{"formula": "CaSnNCl", "sg": "R3m", "xc": "GGA-PBEsol", "V/N [Å^3/atom]": 20.3}
{"formula": "CdI2-type MgI2", "sg": "P-3m1, No. 164", "case": "+0.8% (0001) biaxial strain", "xc": "optB88-vdW", "min. optical phonon freq. at Γ (imag. as negative) [cm⁻¹]": 67.02}
{"formula": "rhombohedral LuInScAlO6", "sg": "R3, No. 146", "xc": "mBJ", "remark": "doubtful", "harmonic average of the effective mass of holes over crystal directions [m_0]": 3.149}
{"formula": "InAlAsSb", "sg": "P3m1", "case": "+0.5% uniaxial strain along [11-20]", "xc": "GGA-PBEsol", "min. optical phonon freq. at Γ (imag. as negative) [cm⁻¹]": 31.34}
{"formula": "monoclinic Si2GeO6", "sg": "C2, No. 5", "xc": "GGA-PBE", "V/N [Å^3/atom]": 13.6}
{"formula": "hexagonal Mo2SSe3", "sg": "P-6m2, No. 187", "case": "-1.5% (0001) biaxial strain", "xc": "GFN1-xTB (tight binding)", "remark": "doubtful: it relaxed to a cell whose proportions differ from the given one's by over 8%", "effective mass of electrons [m_0]": 1.40}
{"formula": "1T-SnSe2", "sg": "P-3m1", "xc": "DFT-LDA", "remark": "without LO-TO splitting", "maximum zone-center phonon frequency (no LO-TO splitting) [cm⁻¹]": 242}
{"formula": "trigonal SiGe", "sg": "P3m1, No. 156", "xc": "HSE06 hybrid DFT", "calculated Eg (direct) [eV]": 1.478}
{"formula": "orthorhombic MnFe3Ni3Co", "sg": "Pmm2, No. 25", "case": "at p = 3 GPa", "xc": "GGA-PBEsol", "density of electronic states g(E) within roughly 0.4 eV on either side of the Fermi level [states/eV per atom]": 1.223, "electron spin polarization in an energy window around EF [%]": -26.96, "largest single-site spin moment (m_max) [μ_B]": 2.779}
{"formula": "Hf2S", "sg": "P63/mmc", "case": "+1.5% biaxial strain in the (11-20) plane, other dimensions held", "xc": "PW91", "density of electronic states g(E) within roughly 0.2 eV on either side of the Fermi level [states/eV per atom]": 0.438}
{"formula": "TaTe2", "case": "two-dimensional (2D) nanosheet, in-plane strain: +1.5%, biaxial", "xc": "GGA-PBE", "min. optical phonon freq. at Γ (imag. as negative) [cm⁻¹]": 92.07}
{"formula": "monoclinic In2Al3NP4", "sg": "Cm, No. 8", "case": "+2% (010) biaxial strain", "xc": "GFN1-xTB (tight binding)", "E_strain [meV/atom]": 6.344, "mean in-plane stress (negative in compression) [GPa]": 2.389}
{"formula": "trigonal In3Al3PAs5", "sg": "P3m1, No. 156", "xc": "GGA-PBE", "harmonic average of the effective mass of holes over crystal directions [m_0]": 0.134}
{"formula": "triclinic Si2As3PO14", "sg": "P1, No. 1", "case": "+2% (001) biaxial strain", "xc": "GGA-PBEsol", "longest center-to-vertex distance in the Si coordination polyhedron [Å]": 1.838, "out-of-plane strain ε⊥ for the (001) orientation [%]": -1.300}
{"formula": "monoclinic W4S5Se3", "sg": "Pm, No. 6", "case": "Pm-ordered, unlike-pair fraction 35%", "xc": "PBE+D3(BJ)", "total energy with respect to the Pm configuration with 45% unlike-atom pairs [meV/atom]": 4.652}
{"formula": "tetragonal TiZr3O8", "sg": "I4/mmm, No. 139", "case": "at p = 2 GPa", "xc": "HSE06 hybrid DFT", "calculated electronic band gap [eV]": 3.34}
{"formula": "CaSi2", "sg": "I41/amd", "case": "on the lattice of EuSi2", "xc": "GGA-PBE", "density of electronic states g(E) within roughly 0.2 eV on either side of the Fermi level [states/eV per atom]": 0.273}
{"formula": "stishovite (SiO2)", "observed": "SiO2 (amorphous): electron mass 0.5 m_e (film, tunnelling effective mass, thermally grown thin oxide, Fowler-Nordheim tunnelling)", "xc": "DFT-LDA", "effective mass of electrons [m_0]": 0.44}
{"formula": "cubic BaTiO3", "sg": "Pm-3m", "observed": "density 6 g/cm³ (cubic perovskite), a = 4.006 Å (diffraction)", "xc": "GGA-PBEsol", "theoretical density [g/cm^3]": 6.148, "average nearest-neighbor distance ⟨dNN⟩ [Å]": 2.154, "a-axis lattice constant [Å]": 3.979, "minimum Ti–neighbor distance d_min [Å]": 1.989}
{"formula": "BiSbSe3", "case": "two-dimensional (2D) nanosheet", "xc": "HSE06@PBE", "remark": "doubtful", "EA [eV]": 4.71}
{"formula": "L12 Pt3Sn", "sg": "Pm-3m, No. 221", "xc": "GGA-PBE", "remark": "without LO-TO splitting", "maximum zone-center phonon frequency (no LO-TO splitting) [cm⁻¹]": 164}
{"formula": "tetragonal CoPd3", "sg": "P4/mmm, No. 123", "observed": "CoPd3 (phase not stated): ordered moment 1.92 μB (for Co, neutron diffraction)", "xc": "rSCAN", "density of electronic states g(E) within roughly 0.2 eV on either side of the Fermi level [states/eV per atom]": 0.808, "average Fermi velocity [10⁵ m/s]": 3.574, "electron spin polarization in an energy window around EF [%]": -63.31, "largest single-site spin moment (m_max) [μ_B]": 2.273}
{"formula": "trigonal AgAlTe2", "sg": "P-3m1, No. 164", "case": "(0001) biaxial strain, ε∥ = +3%, ε⊥ = 0", "xc": "PW91", "remark": "doubtful", "density of electronic states g(E) within roughly 0.2 eV on either side of the Fermi level [states/eV per atom]": 0.159}
{"formula": "NiFe", "sg": "Pmmn", "case": "+1% biaxial strain in the (001) plane", "xc": "GGA-PBEsol", "longest center-to-vertex distance in the Fe coordination polyhedron [Å]": 2.554, "out-of-plane strain ε⊥ for the (001) orientation [%]": -0.825}
{"formula": "monoclinic HfTi2O6", "sg": "C2, No. 5", "xc": "GGA-PBEsol", "shortest O–neighbor distance in the first coordination shell [Å]": 1.804, "longest center-to-vertex distance in the O coordination polyhedron [Å]": 1.944}
{"formula": "AlBN2", "sg": "P-4m2", "case": "-1% biaxial strain in the (110) plane", "xc": "RPBE+D3", "harmonic average of the effective mass of holes over crystal directions [m_0]": 0.723}
{"formula": "orthorhombic Pd3Cu3Sn2", "sg": "Pmm2, No. 25", "xc": "MACE-MPA-0 (machine-learned potential)", "remark": "without LO-TO splitting", "maximum zone-center phonon frequency (no LO-TO splitting) [cm⁻¹]": 192}
{"formula": "rhombohedral MnO", "sg": "R-3m, No. 166", "case": "(0001) biaxial strain, ε∥ = -1.5%, ε⊥ = 0", "xc": "rigid-ion Morse (force field)", "remark": "doubtful", "E_strain [meV/atom]": 4.915, "mean in-plane stress (negative in compression) [GPa]": -4.969}
{"formula": "SnCuPF", "sg": "P4/mmm", "xc": "PET-MAD-S 1.6 (machine-learned potential)", "B0 [GPa]": 73}
{"formula": "LaOs3Si2", "sg": "P6/mmm", "xc": "PET-OMat-S (machine-learned potential)", "V/N [Å^3/atom]": 17.1}
{"formula": "cubic Cu", "sg": "Fd-3m, No. 227", "xc": "GGA-PBEsol", "remark": "without LO-TO splitting", "maximum zone-center phonon frequency (no LO-TO splitting) [cm⁻¹]": 412}
{"formula": "rhombohedral TlBiSe2", "sg": "R-3m, No. 166", "case": "+1% (0001) biaxial strain", "xc": "GGA-PBEsol", "min. optical phonon freq. at Γ (imag. as negative) [cm⁻¹]": 46.05}